Simulation summary

Calculations on CsRbSn2O3 (R-3m) with CAM-B3LYP yield a theoretical largest gap near EF of 4.947 eV and a theoretical energy of the lowest unoccupied state relative to the highest occupied state of 4.947 eV. Calculations on Br substituting for I in Cr2Se2ClI (Pmm2) (1 in 4) with hybrid DFT (HSE06) yield a theoretical largest gap near EF of 1.023 eV, a theoretical energy of the lowest unoccupied state relative to the highest occupied state of 1.023 eV, a total magnetic moment per cell of 24 Bohr magnetons and a maximum local spin moment of 3.100 Bohr magnetons. With RS-DDH, we obtain for RuTlF6 (R-3) a theoretical largest gap near EF of 4.053 eV, a theoretical energy of the lowest unoccupied state relative to the highest occupied state of 4.053 eV and a maximum local spin moment of 1.935 Bohr magnetons. Calculations on BaZn2O3 (Immm) with r²SCAN+D3(BJ) yield a theoretical largest gap near EF of 2.142 eV and a theoretical energy of the lowest unoccupied state relative to the highest occupied state of 2.142 eV. With hybrid DFT (HSE06), we obtain for K2CuBr3 (Pnma) a theoretical largest gap near EF of 3.636 eV and a theoretical energy of the lowest unoccupied state relative to the highest occupied state of 3.636 eV. With HSE06+D3(BJ), we obtain for I_Te in ordered GaTe0.25Se0.75 (P2_1/m) (1/4 substitution) a theoretical largest gap near EF of 1.185 eV and a theoretical energy of the lowest unoccupied state relative to the highest occupied state of 0.000 eV. With DFT (PBEsol), we obtain for S substituting for Br (next to 2 Bi) in Cs3Bi2Br9 (P-3m1) (1 in 18) a theoretical largest gap near EF of 1.984 eV and a theoretical energy of the lowest unoccupied state relative to the highest occupied state of 0.026 eV. As measured, undoped Cs3Bi2Br9 (layered vacancy-ordered perovskite, P-3m1) has an optical gap of 2.46 eV (powder, UV-vis reflectance). Calculations on neutral v_Sr (site 2 of 2) in Sr3VN3 (Cmcm) (simulation box of 28 atoms) with DD-RSH-CAM (remark: doubtful) yield a theoretical largest gap near EF of 0.868 eV. Calculations on P_O (2-fold site) in NaInGe2O6 (C2/c) (1/24 substitution) with hybrid DFT (HSE06) yield a theoretical largest gap near EF of 2.307 eV, a theoretical energy of the lowest unoccupied state relative to the highest occupied state of 2.307 eV, a total magnetic moment per cell of 1 Bohr magnetons and a maximum local spin moment of 0.442 Bohr magnetons. With hybrid DFT (HSE06), we obtain for H_O in ZrGeO4 (I4_1/amd) (1/24 substitution) a theoretical largest gap near EF of 3.454 eV, a theoretical energy of the lowest unoccupied state relative to the highest occupied state of 0.977 eV, a total magnetic moment per cell of 1 Bohr magnetons and a maximum local spin moment of 0.132 Bohr magnetons. With hybrid DFT (HSE06), we obtain for Te substituting for Cl (site 1 of 2) in FrAuCl3 (I4/mmm) (1 in 24) (remark: doubtful: the cells may be in different spin or electronic states, so their differences needn't come from the stated change) a theoretical largest gap near EF of 0.785 eV, a theoretical energy of the lowest unoccupied state relative to the highest occupied state of 0.000 eV and a maximum local spin moment of 0.733 Bohr magnetons. With DD-PBE0, we obtain for Rb_Cs (18-fold site) in Cs2PdBi2 (C2/c) (1/12 substitution) a theoretical largest gap near EF of 1.171 eV and a theoretical energy of the lowest unoccupied state relative to the highest occupied state of 1.171 eV. With DFT-LDA, we obtain for Al7P2As5 (Cm) a theoretical largest gap near EF of 1.328 eV and a theoretical energy of the lowest unoccupied state relative to the highest occupied state of 1.328 eV. Calculations on a neutral Al-on-Ga antisite (site 1 of 4) in Ga5Al3Sb8 (Cmm2) (32-atom cell) with HSE03 yield a theoretical largest gap near EF of 1.064 eV and a theoretical energy of the lowest unoccupied state relative to the highest occupied state of 1.064 eV. With hybrid DFT (HSE06), we obtain for Sb_Te in NaInSeTe (Cc) (1/8 substitution) (remark: doubtful) a theoretical largest gap near EF of 1.170 eV. With B1WC, we obtain for neutral Fe_Si in ZrFe2Si (Fm-3m) (simulation box of 32 atoms) (remark: doubtful: the moment doesn't fit the electron count, so bands are partly filled on this k-mesh) a theoretical largest gap near EF of 0.683 eV, a theoretical energy of the lowest unoccupied state relative to the highest occupied state of 0.000 eV, a total magnetic moment per cell of 4.75 Bohr magnetons and a maximum local spin moment of 3.345 Bohr magnetons. Calculations on neutral V_O (next to 1 Co, 1 Fe and 2 Ni) in CoFeNiO4 (Imma) (simulation box of 28 atoms) with HISS yield a theoretical largest gap near EF of 2.180 eV, a theoretical energy of the lowest unoccupied state relative to the highest occupied state of 2.180 eV, a total magnetic moment per cell of 28 Bohr magnetons and a maximum local spin moment of 4.045 Bohr magnetons. Calculations on Y_Hf in Hf2ZrTiSe8 (P2/m) (1/6 substitution) with HSE06+D3(BJ) yield a theoretical largest gap near EF of 0.779 eV and a theoretical energy of the lowest unoccupied state relative to the highest occupied state of 0.000 eV. Calculations on Zr_Mg in MgGeP2 (I-42d) (1/10 substitution) with hybrid DFT (HSE06) yield a theoretical largest gap near EF of 1.014 eV, a theoretical energy of the lowest unoccupied state relative to the highest occupied state of 0.615 eV, a total magnetic moment per cell of 2 Bohr magnetons and a maximum local spin moment of 0.762 Bohr magnetons. Measurements on undoped MgGeP2 (sphalerite, F-43m) find a band gap of 2.0 eV. With CAM-B3LYP, we obtain for P substituting for N (next to 3 Al and 1 Sc) in ScGaAlN3 (P63mc) (1 in 18) a theoretical largest gap near EF of 6.347 eV and a theoretical energy of the lowest unoccupied state relative to the highest occupied state of 6.347 eV. With r²SCANh, we obtain for N substituting for O (3-fold site) in V2O5 (C2/m) (1 in 20) a theoretical largest gap near EF of 2.478 eV, a theoretical energy of the lowest unoccupied state relative to the highest occupied state of 2.478 eV, a total magnetic moment per cell of 1 Bohr magnetons and a maximum local spin moment of 0.715 Bohr magnetons. As measured, undoped V2O5 (orthorhombic layered (Pmmn)) has an optical gap of 2.3 eV (single crystal, 300 K, transmission EELS). Calculations on neutral O_i in ZnGeN2 (I-42d) (simulation box of 32 atoms) with DFT (r2SCAN) yield a theoretical largest gap near EF of 1.731 eV and a theoretical energy of the lowest unoccupied state relative to the highest occupied state of 1.731 eV. Measurements on undoped ZnGeN2 (Pna21) find a band gap of 3.2 eV. With optB88-vdW, we obtain for Si substituting for O in delafossite YCuO2 (R-3m) (12.5% Si) (remark: doubtful) a theoretical largest gap near EF of 0.341 eV. As measured, undoped YCuO2 (phase not stated) has an optical gap of 3.5 eV. Calculations on wurtzite ZnS (P6_3mc) with HISS yield a theoretical largest gap near EF of 3.991 eV and a theoretical energy of the lowest unoccupied state relative to the highest occupied state of 3.991 eV. In the lab, ZnS (P63mc) shows a band gap of 3.91 eV (2H, 2 K, gap at Gamma). Calculations on Be_Bi (6-fold site) in beta-BiNbO4 (1/4 substitution) with DD-r²SCANH (remark: doubtful) yield a theoretical largest gap near EF of 2.433 eV, a total magnetic moment per cell of 1 Bohr magnetons and a maximum local spin moment of 0.230 Bohr magnetons. Measurements on undoped BiNbO4 (P-1) find a band gap of 3.36 eV (powder, diffuse reflectance). With hybrid DFT (HSE06), we obtain for Y2Sc5InN8 (C2/m) a theoretical largest gap near EF of 1.368 eV and a theoretical energy of the lowest unoccupied state relative to the highest occupied state of 1.368 eV. Calculations on Hf2ZrTi2S10 (P-3m1) with HSE06+D3(BJ) yield a theoretical largest gap near EF of 1.116 eV and a theoretical energy of the lowest unoccupied state relative to the highest occupied state of 1.116 eV. With hybrid DFT (HSE06), we obtain for a nanosheet of NiSe2 a theoretical largest gap near EF of 0.513 eV and a theoretical energy of the lowest unoccupied state relative to the highest occupied state of 0.513 eV. With hybrid DFT (HSE06), we obtain for Ge_P (site 5 of 8) in ordered In0.875Ga0.125P (Cm) (1/16 substitution) a theoretical largest gap near EF of 0.737 eV and a theoretical energy of the lowest unoccupied state relative to the highest occupied state of 0.000 eV. Calculations on Sb_Ta in B-Ta2O5 (C2/c) (1/8 substitution) with PBE0 yield a theoretical largest gap near EF of 5.346 eV and a theoretical energy of the lowest unoccupied state relative to the highest occupied state of 5.346 eV. As measured, undoped Ta2O5 (phase not stated) has a band gap of 4.2 eV (300 K). With hybrid DFT (HSE06), we obtain for S_Sb (8-fold site) in RbSb (P2_1/c) (1/16 substitution) a theoretical largest gap near EF of 0.759 eV, a theoretical energy of the lowest unoccupied state relative to the highest occupied state of 0.759 eV, a total magnetic moment per cell of 1 Bohr magnetons and a maximum local spin moment of 0.266 Bohr magnetons. Experiment gives undoped RbSb (phase not stated) a band gap of 0.88 eV. Calculations on α-quartz GeO2 (P3121) with HSE12 yield a theoretical largest gap near EF of 6.059 eV and a theoretical energy of the lowest unoccupied state relative to the highest occupied state of 6.059 eV. In experiments on it, the band gap is 6.6 eV (hexagonal, quartz type).